| Compound | Space group | Theory | Result | measured |
|---|---|---|---|---|
| AgCdInSe3 | Cm, monoclinic | r2SCAN+rVV10 | elastic constant C11 80.2 GPa; elastic constant C12 38.8 GPa; elastic constant C13 44.3 GPa; elastic constant C22 74.4 GPa; elastic constant C23 44.9 GPa; elastic constant C33 70.6 GPa | - |
| Sr3NbO6 | P2_1/c, monoclinic | r2SCAN | elastic constant C44 50.2 GPa; elastic constant C55 41.2 GPa; elastic constant C66 46.8 GPa; elastic constant C15 7.1 GPa; elastic constant C25 -16.6 GPa; elastic constant C35 13.8 GPa | - |
| Sc4GeTe2S | P2/m, monoclinic | r2SCAN | elastic constant C46 16.8 GPa | - |
| titanium arsenide | P6_3/mmc, hexagonal | r2SCAN | elastic constant C11 201 GPa; elastic constant C12 78.3 GPa; elastic constant C13 93.3 GPa; elastic constant C33 217 GPa; elastic constant C44 120 GPa | - |
| La4SeS3 | Cmmm | r2SCAN+rVV10 | elastic constant C44 21.5 GPa; elastic constant C55 89.3 GPa; elastic constant C66 22.5 GPa | - |
| filled skutterudite Co4InSb12 | - | r2SCAN | elastic constant C11 193 GPa; elastic constant C12 39.3 GPa; elastic constant C44 47.9 GPa | - |
| BaSr4Ca8 | C2/m | r2SCAN | elastic constant C46 -0.4 GPa | - |
| ScPd2AgGa2 | P-3m1, trigonal | r2SCAN | elastic constant C11 221 GPa; elastic constant C12 111 GPa; elastic constant C13 84.6 GPa; elastic constant C33 137 GPa; elastic constant C44 38.7 GPa; elastic constant C14 23.7 GPa | - |
| LaGeBO5 | P31 | r2SCAN | elastic constant C11 217 GPa; elastic constant C12 90.9 GPa; elastic constant C13 103 GPa; elastic constant C33 268 GPa; elastic constant C44 64.1 GPa; elastic constant C14 -5.7 GPa | - |
| Ca3Rh2Ga3 | Pnma, orthorhombic | r2SCAN | elastic constant C44 20.1 GPa; elastic constant C55 24.8 GPa; elastic constant C66 26.5 GPa | - |
| Y2NiAs2 | P6_3/mmc, hexagonal | r2SCAN | elastic constant C11 180 GPa; elastic constant C12 77.2 GPa; elastic constant C13 67.1 GPa; elastic constant C33 140 GPa; elastic constant C44 64.0 GPa | - |
| ZnO | Pbca | r2SCAN | elastic constant C44 34.1 GPa; elastic constant C55 37.7 GPa; elastic constant C66 39.6 GPa | - |
| AgAuIn2O4 | P-6m2, hexagonal | r2SCAN | elastic constant C11 183 GPa; elastic constant C12 78.1 GPa; elastic constant C13 99.4 GPa; elastic constant C33 335 GPa; elastic constant C44 12.1 GPa | - |
| hcp magnesium metal | - | r2SCAN | elastic constant C11 69.1 GPa; elastic constant C12 29.7 GPa; elastic constant C13 21.3 GPa; elastic constant C33 75.6 GPa; elastic constant C44 22.7 GPa | C11 59.7 GPa (experimental value quoted from the AIP Handbook), C12 26.1 GPa (hcp), C13 21.7 GPa (hexagonal, single crystal, 293 K, ultrasonic), C33 61.35 GPa (hcp, single crystal, 298 K, adiabatic), C44 16 GPa (hcp, 298 K) |
| C6H9ClCuN2O4 | P-1, triclinic | r2SCAN+rVV10 | elastic constant C45 -1.0 GPa; elastic constant C46 9.7 GPa; elastic constant C56 2.2 GPa | - |
| C6H8F5NS | P-1, triclinic | r2SCAN+rVV10 | elastic constant C11 20.7 GPa; elastic constant C12 11.9 GPa; elastic constant C13 11.6 GPa; elastic constant C22 17.9 GPa; elastic constant C23 9.9 GPa; elastic constant C33 21.5 GPa | - |